Calculated properties

formula & space group & system & functional & remark & result & experiment \\
\hline
cubic CaSiO3 perovskite & Pm-3m & Rh substituting for Si, 1 in 8 & BLYP & - & calculated widest gap in the density of states around E$_{F}$ 1.784 eV; calculated electronic gap between occupied and empty levels 0.000 eV & - \\
Mo$_{5}$Al$_{3}$ & C2/c & Ti at the Mo position (Ti$_\text{Mo}$) (14-fold site), 1 in 20 & DFT-PBEsol & - & unit-cell parameter a 11.04 Å; b-axis lattice constant 9.875 Å; lattice constant c 4.939 Å; mean dopant-site bond length (CN = 14) 2.828 Å; change in cell volume per atom 0.060 % & - \\
Au$_{3}$Sb$_{2}$ & P-3m1 & (11-20) face, 9.9 Å film & DFT-r2SCAN & - & work function 4.57 eV & - \\
IrPTe & P2$_{1}$/c & (001) face, 6.0 Å film & DFT (LDA) & - & work function 4.96 eV & - \\
Ba$_{2}$P$_{7}$Br & P2$_{1}$/m & As at the P position (As$_\text{P}$) (site 5 of 5), 1 in 28 & BLYP+D3 & doubtful: it includes the strain energy of another functional's geometry & substitution energy E$_{sub}$ 0.28 eV & - \\
HgIn$_{4}$As$_{4}$Se & R3m & (11-20) face, 8.6 Å film & DFT-PBEsol & - & valence band maximum below the vacuum level 5.04 eV & - \\
SrPtTeO$_{6}$ & P312 & (11-20) face, 10.5 Å film & DFT-PBEsol & - & valence band maximum below the vacuum level 5.91 eV & - \\
MoCoGe & - & (001)-oriented film, about 14 Å thick (on the ordered crystal's own axes) & DFT-PBEsol & - & near-Fermi-level density of states (DOS, window half-width ≈ 0.2 eV) 0.924 states/eV per atom & - \\
nickel (Ni) & Fm-3m & substitutional Mg impurity (Mg$_\text{Ni}$), 1 in 27 & DFT-HSE06 & doubtful & substitution energy E$_{sub}$ -2.13 eV & - \\
HfTiSe$_{3}$Te & P2$_{1}$/m & Sb at the Ti position (Sb$_\text{Ti}$), 1 in 4 & DFT-r2SCAN & doubtful: the average over energy may be far from the value at the Fermi level itself, and can even change the other way & near-Fermi-level density of states (DOS, window half-width ≈ 0.4 eV) 0.201 states/eV per atom & - \\
silver chloride (AgCl) & P4$_{2}$/mnm & - & DFT-PBEsol & - & volume per atom 26.6 Å^3/atom & AgCl (Fm-3m): volume = 21.33 Å³/atom (diffraction) \\
Mg$_{2}$Y$_{3}$Sc & P4/mmm & neutral Y vacancy (V$_\text{Y}$) (next to 8 Mg and 6 Y), 54-atom cell & DFT-r2SCAN & - & near-Fermi-level density of states (DOS, window half-width ≈ 0.4 eV) 1.259 states/eV per atom & - \\